Computed values

compound  space group  system  theory  remark  result  experiment
tetragonal BaTiO3  P4mm  -  rigid-ion Morse (force field)  doubtful  mean atomic volume 13 Å³ per atom  volume 12.86 Å³/atom (diffraction)
Bi1 Te1  P-3m1  -  PBE+D3(BJ)  -  unit-cell parameter a 4.425 Å; unit cell dimension c 23.82 Å; theoretical density 8.301 g/cm3; average distance from each atom to its closest neighbor 3.102 Å; d_min(Te–first shell) 3.074 Å; longest Te bond length in the first coordination shell 3.251 Å  a = 6.47 Å (298 K), density 8.16 g/cm³ (tsumoite, measured specific gravity)
ordered Sn₀.₇₅Ge₀.₂₅O₂  Immm  (100) in-plane biaxial strain of +1.5%  vdW-DF-C09  -  harmonic average of the effective mass of holes over crystal directions 1.427 m0  -
Al1 Lu1 O3  Imma  +1.5% shear, axes [100] and [010]  PBE0@PBE  -  calculated minimum direct band gap 7.118 eV  -